DFT results

compound  space group  system  theory  remark  calculated band gap [eV]  measured
tetragonal Sc$_{5}$Co$_{4}$Ni  No. 123  [100] axis strained uniaxially by +1.6%  DFT (LDA)  -  0.00  -
tetragonal ordered Mg$_{0.5}$Zn$_{0.5}$O  No. 141  [001] axis strained uniaxially by -1.6%  HSE12s  -  4.32  Mg0.5Zn0.5O (alloy): band gap = 4.5 eV (film)
rhombohedral CsErS$_{2}$  No. 166  (0001) in-plane biaxial strain of +2.4%  hybrid DFT (HSE06)  doubtful: the run may have ended in a false, metastable or unconverged electronic or spin state  0.80  -
orthorhombic Cd$_{2}$Be$_{2}$S$_{3}$Se  No. 38  P = 2.5 GPa  revTPSS  -  1.67  -
ZnAl2GeN4  Pm  -  QSGW  -  4.14  -
Ca2SnO4  Pbam  at 6 GPa  RS-DDH  -  5.60  Ca2SnO4 (Pbam) at ambient pressure: band gap = 5.05 eV
hexagonal CoSi$_{2}$Al$_{6}$  No. 189  -  HISS  -  0.00  -
MgHgS2  C2/m  on the lattice of MgHgSe2  r2SCAN-L  -  1.55  -
1T-HfS$_{2}$  No. 164  (0001) in-plane biaxial strain of +1%  TM  -  1.16  HfS2 (P-3m1): band gap = 1.96 eV (n-type)
cubic SbRh$_{3}$  No. 221  (001) in-plane biaxial strain of +1.2%  DFT (r2SCAN)  -  0.00  -
cubic ordered Sc$_{0.75}$In$_{0.25}$N  No. 221  -  DFT (r2SCAN)  -  0.83  -
tetragonal ZrTiNb$_{2}$Si$_{2}$  No. 99  -  revTPSS  -  0.00  -
Cu4SnPbTe6  Cm  -  vdW-DF-cx  -  0.00  -
1T-NbTe2  P-3m1  -1% uniaxial strain along [1-100]  SCAN  -  0.00  unstrained NbTe2 (C2/m): band gap = 0 eV (a metal, no gap)
monoclinic Al$_{4}$GaNPAs$_{3}$  No. 8  -  DFT (r2SCAN)  -  0.84  -
BiSb3SeTe5  Cm  -  HSE06+D3(BJ)  -  0.39  -
triclinic Li$_{2}$MgGeSe$_{3}$S  No. 1  -  B3LYP  -  3.41  -
orthorhombic Cs$_{2}$Rb$_{2}$AuBr$_{3}$  No. 65  -  DFT (r2SCAN)  -  3.70  -
rhombohedral Rb$_{3}$Ag$_{3}$Sb$_{2}$  No. 166  -  hybrid DFT (HSE06)  -  1.82  -
CdHgS2  P3m1  -  HSE12  -  1.40  -
Pd  -  [111] axis strained uniaxially by -0.8%  rSCAN  -  0.00  unstrained Pd (Fm-3m): band gap = 0 eV (a metal, no gap)
tetragonal Sr$_{2}$ZnTe$_{2}$F$_{2}$  No. 115  (100) in-plane biaxial strain of +1.2%  hybrid DFT (HSE06)  -  2.50  -
tetragonal Zr$_{2}$AuGa  No. 123  -  hybrid DFT (HSE06)  -  0.00  -
trigonal Cd$_{3}$HgS$_{3}$Se  No. 156  -  HSE12  -  1.62  -
Mg3AsCl3  Pm-3m  -  HSEsol  -  3.02  -
hexagonal TiRu$_{5}$  No. 189  -  hybrid DFT (HSE06)  -  0.00  -
chalcostibite CuSbS2  Pnma  +1% uniaxial strain along [001]  DD-RSH-CAM  -  1.72  unstrained CuSbS2 (Pnma): band gap = 1.5 eV (approximate)
scheelite-type SrMoO4  I41/a  +4.5% biaxial strain in the (100) plane, other dimensions held  DD-RSH-CAM  -  7.22  -
CsCl-type RuSi  -  strained +1.12% in shear between [110] and [001]  DFT (r2SCAN)  -  0.00  unstrained RuSi (P213): band gap = 0.26 eV (electrical transport)
monoclinic Cu$_{2}$Al$_{2}$Se$_{3}$Te  No. 5  -  hybrid DFT (HSE06)  -  2.10  -
tetragonal Mg$_{6}$CuGa  No. 139  -  hybrid DFT (HSE06)  -  0.00  -
rhombohedral MgCd$_{2}$Zn$_{2}$O$_{5}$  No. 160  -  HISS  -  2.62  -